Computed values

Within r²SCAN, the rhombohedral TaNbCN (11-20) surface in R-3m (4.7-Å-thick slab) is found to have a density of states within about 0.2 eV of the Fermi level of 0.579 states/eV per atom.

Within PBE+D3(BJ), the monoclinic AuAl (100) surface in P2_1/m (19.1-Å-thick slab) is found to have a work function of 4.37 eV.

Within GGA-PBE, monoclinic Ti2PtNiSi2 in P2_1/m is found to have a density of states within about 0.4 eV of the Fermi level of 0.507 states/eV per atom.

A sheet of monoclinic TaNbO2S2 in Cm (1 layer thick) was studied in PBE+D3(BJ), where its density of states within about 0.2 eV of the Fermi level equals 0.385 states/eV per atom.

In the lab, CdSe (F-43m) shows a band gap of 1.7 eV (sphalerite, 300 K, direct). Within LDA, zinc-blende cadmium selenide is found to have a calculated band gap of 0.37 eV.

Within GGA-PBEsol, cubic Ti (titanium) in Fm-3m is found to have a density of states within about 0.4 eV of the Fermi level of 1.631 states/eV per atom.

In experiments on AlN (F-43m), the smallest direct gap is 5.93 eV (film, spectroscopic ellipsometry). the B1 aluminum nitride (001) surface (14.2-Å-thick slab) was studied in r²SCAN, where its calculated smallest direct gap equals 3.888 eV.

A (001) film of HfC (hafnium carbide) (thickness ~14 Å, Nb replacing the outermost Hf atoms) was studied in GGA-PBEsol, where its density of states within about 0.2 eV of the Fermi level equals 0.200 states/eV per atom.

Measurements on bulk ZnO (P63mc) find a band gap of 3.4 eV (0 K). the rock-salt zinc oxide (001) surface (10.8-Å-thick slab) was studied in HSE06@PBE, where its calculated band gap equals 2.33 eV.

A (100) film of GeO2 (germanium dioxide) (thickness ~11 Å, S replacing the outermost O atoms) was studied in GGA-PBEsol, where its mean distance to the nearest neighbour equals 1.920 Å, its height between the outermost atoms equals 11.88 Å and its distance from a replaced site to the nearest atom of the rest of the film equals 2.178 Å.

Within GGA-PBE, the (001) surface of rock-salt ScS in Fm-3m (15.4 Å film) (remark: doubtful: it includes the strain energy of another functional's geometry) is found to have a surface energy of 0.43 J/m².

Within LDA, orthorhombic CdAs in Pbca (remark: doubtful: the gap is so narrow that the bands may be crossed or inverted) is found to have a calculated smallest direct gap of 0.400 eV.

rhombohedral In2Al3As4Sb in R3m was studied in PET-OMat-S (machine-learned potential), where its shear modulus (Hill average) equals 29.60 GPa, its Young's modulus (Hill average) equals 75.18 GPa, its elastic constant C11 equals 97.58 GPa, its elastic constant C12 equals 34.43 GPa, its elastic constant C13 equals 29.27 GPa and its elastic constant C33 equals 108.9 GPa.

Within GGA-PBE, the (11-20) surface of CdZnTe2 in R3m (9.0 Å film) is found to have a surface energy of 0.19 J/m².

The (001) surface of EuS in Fm-3m (11.4 Å film) was studied in GGA-PBEsol (remark: doubtful), where its density of states within about 0.2 eV of the Fermi level equals 0.874 states/eV per atom and its spin polarisation near the Fermi level equals 81.50 %.

Within PET-MAD-S 1.6 (machine-learned potential), rhombohedral SrCdF4 in R-3m is found to have an elastic constant C44 of 38.81 GPa, a Poisson's ratio (Hill average) of 0.348, a longitudinal speed of sound in a polycrystal of 5.005 km/s, a transverse speed of sound in a polycrystal of 2.419 km/s and an elastic Debye temperature of 332.0 K.